At the GGA-PBEsol level, tetragonal PbHfBa2O6 [P4/mmm, tetragonal] (-0.75% isotropic strain within the (001) plane) shows an electron effective mass of 0.19 mₑ.

According to LDA, Sn4CGe3 [Amm2] has a cell volume per atom of 24 Å³/atom.

At the r2SCAN+D3(BJ)-ATM level, rhombohedral Li5NCl2 [R-3m, rhombohedral] (-0.75% uniaxial strain parallel to [1-100]) shows a cell volume per atom of 13 Å³/atom.

According to PET-OMat-S (machine-learned potential), manganese aluminium boride MAB phase (-0.5% uniaxial strain parallel to [100]) has a cell volume per atom of 9 Å³/atom. Experimentally, unstrained Mn2AlB2 (Cmmm) has a volume of 9.35 Å³/atom (diffraction).